Computed values

formula; space group; case; functional; theoretical width of the largest electronic gap close to E_F [eV]; theoretical energy gap between occupied and unoccupied states [eV]; observed
ordered In0.4Al0.6Sb; Cm, No. 8; -; TPSS; 0.554; 0.554; -
RbNaH2O2; Pm; Ba substituting for Rb, 1 in 6; r²SCAN; 2.977; 0.000; -
ordered InP0.75Sb0.25; P-43m, No. 215; -; r²SCAN; 0.341; 0.341; -
MgZn2O3; P21, No. 4; neutral Va_O (next to 4 Zn), 24 atoms/cell; HSE06@PBE; 2.525; 2.525; MgZn2O3 (alloy, P63mc): band gap = 3.99 eV (film, optical transmission)
ordered Ge0.75Si0.25; P3m1, No. 156; neutral Ge_Si, 36 atoms/cell; HSE; 0.813; 0.813; -
Sc2AlN3; Immm; -; MS2; 0.844; 0.844; -
In3P2As; P3m1, No. 156; -; HSE06+D3(BJ); 0.815; 0.815; -
InAl3NAs3; Cm, No. 8; -; HSE; 1.206; 1.206; -
Ba2SrHfTi2O9; P3m1; -; GGA-PBE; 2.206; 2.206; -
Sb6STe8; P-1, No. 2; -; PBEsol0; 0.696; 0.696; -
ordered Ge0.5Si2.5N4; I-4, No. 82; neutral Va_Si (site 1 of 2), 28 atoms/cell; RPBE; 2.786; 0.000; -
MgZnSiO4; Imma, No. 74; neutral Si_Mg, 28 atoms/cell; HSEsol; 2.253; 1.963; -